TaVSi in P$\bar{6}$2m
functional: DFT-r2SCAN
volume per atom: 14.7 Å^3/atom

tetradymite-type Bi$_{2}$Se$_{2}$Te
functional: DD-r2SCANH
calculated width of the largest electronic gap close to E$_{F}$: 1.202 eV
calculated gap between the highest occupied and lowest unoccupied levels: 1.202 eV
experimental value: Bi2Se2Te (alloy, R-3m): band gap = 0.25 eV (ARPES at 10-80 K)

(11$\bar{2}$0)-oriented SrNiCuSi surface in P$\bar{6}$m2, 4.0 Å film
functional: DFT-HSE06
remark: doubtful: it includes the strain energy of another functional's geometry
surface energy γ: 1.08 J m⁻²

Co3CuNi in Cm
functional: EAM (force field)
Hill shear modulus: 67.20 GPa
Young's modulus E in the Hill approximation: 178.0 GPa
highest Γ-point phonon frequency of the simulation cell: 281.0 cm^-1
alloy formation enthalpy from the I4/m parent compounds Co$_{4}$Ni and Cu$_{4}$Ni: 10.94 meV per atom
Poisson's ratio (Voigt–Reuss–Hill average): 0.324
polycrystalline P-wave velocity: 5.403 km s⁻¹